First-principles data

Mn6NiBi2 in P-62m by r2SCAN+rVV10 → volume per atom 18 Å³/atom
Cs4BiPO5 in Cm by r2SCAN → average P-site bond length (3 nearest neighbors) 1.597 angstrom
As2Ca3PS3Y3 in Cm, #8 by r2SCAN+D3(BJ) → enthalpy of formation -2.1 eV atom⁻¹
NaCl-type HLi by PBEsol → Hill shear modulus 44.81 GPa, Young's modulus (Voigt–Reuss–Hill average) 95.87 GPa, stiffness matrix element C11 90.49 GPa, stiffness matrix element C12 10.46 GPa, stiffness matrix element C44 48.33 GPa [experiment: shear modulus = 36 GPa (isotropic average of measured elastic constants), Young's modulus = 77.6 GPa (powder, ultrasonic pulse-echo), C11 = 67.2 GPa (single crystal, 298 K, 7Li isotope, adiabatic), C12 = 14.8 GPa (NaCl type, single crystal, 298 K, 7Li isotope, ultrasonic), C44 = 46.37 GPa (B1, single crystal, 298 K)]
Ni3PdPt4 in I4/mmm, #139 by WC → magnetic moment 0.5 μB/atom
Hf6MoCu in Pmmm by PBEsol → D(E) averaged from about 0.2 eV below to about 0.2 eV above E_F 1.015 states/eV per atom, Hill shear modulus 54.44 GPa, Young's modulus (Voigt–Reuss–Hill average) 142.5 GPa, Poisson's ratio (Hill) 0.309, polycrystalline longitudinal sound velocity 3.849 km s⁻¹, polycrystalline transverse sound velocity 2.025 km s⁻¹
μ-Ni6Ta7 by MACE-MPA-0 (machine-learned potential) (remark: without LO-TO splitting) → ω_max(Γ) 297 cm^-1
AlCa2LiSe4 in I-4, #82 by PBEsol → bulk modulus K 26 GPa
Ga5InP2Sb4 in P3m1, #156, with the lattice vectors of InGa5P2As4 by HSE06 → theoretical band gap 0.0 eV
AsGeSe in Pnna, #52 by HSE06 → theoretical smallest direct gap 2.387 eV
Mn3Pt7 in C2/m, -3% uniaxial strain along [010] by r2SCAN → volume per atom 15 Å³/atom
PoZr in P6_3/mmc, #194 by WC → bulk modulus K 85 GPa
MnGe in P213, +3% uniaxial strain along [001] by PBEsol → volumetric mass density 8.129 g/cc, mean NN distance 2.395 angstrom, shortest Ge–neighbor distance in the first coordination shell 2.395 angstrom, largest Ge–ligand distance in the first coordination shell 2.949 angstrom, avg. transverse strain ε_T -0.655 %
Br6CdSn in R-3, #148 by mBEEF → hole effective mass (harmonic mean over directions) 0.974 m_e, median photon energy of the optical transitions 6.443 eV
B4CoFe2La2Pt in C222, #21, -0.75% axial strain in the [001] direction by r2SCAN → a-axis length 5.258 angstrom, unit-cell parameter b 10.24 angstrom, c 5.216 angstrom, volumetric mass density 8.121 g/cc, mean NN distance 2.195 angstrom, shortest B–neighbor distance in the first coordination shell 1.933 angstrom
Nb2SnTe6 in C2/m, #12 by HSE12s+SOC → theoretical band gap 0.0 eV
WC in Fm-3m by r2SCAN → volumetric mass density 15.57 g/cc, mean NN distance 2.186 angstrom, a-axis length 4.371 angstrom, shortest interatomic distance involving W 2.186 angstrom [experiment: a = 4.22 Å (cubic, powder, X-ray diffraction); WC (simple hexagonal, P-6m2): density = 15.7 g/cm³]
Cu3Zr4 in I4/mmm, #139 by EAM (force field) (remark: without LO-TO splitting) → ω_max(Γ) 235 cm^-1
CuLaSi in P4/nmm, #129 by PET-OMat-S (machine-learned potential) → enthalpy of formation -0.6 eV atom⁻¹
Au2CaGa2Sr in P-3m1, #164 by PBEsol+D3(BJ)+SOC → theoretical band gap 0.0 eV
Fe3MnNiPt3 in Pmm2, #25 by r2SCAN → magnetic moment 1.8 μB/atom
AlGeO6Ta in P4_2nm, #102, +2% axial strain in the [001] direction by PET-OMat-S+D3(BJ) (machine-learned potential) → volume per atom 10 Å³/atom
MoPtS6V in Cm, #8, pressurized to 4 GPa by HSE06 → D(E) averaged from about 0.2 eV below to about 0.2 eV above E_F 0.193 states/eV per atom
O2V in Pbcn, #60 by LDA → magnetic moment 0.3 μB/atom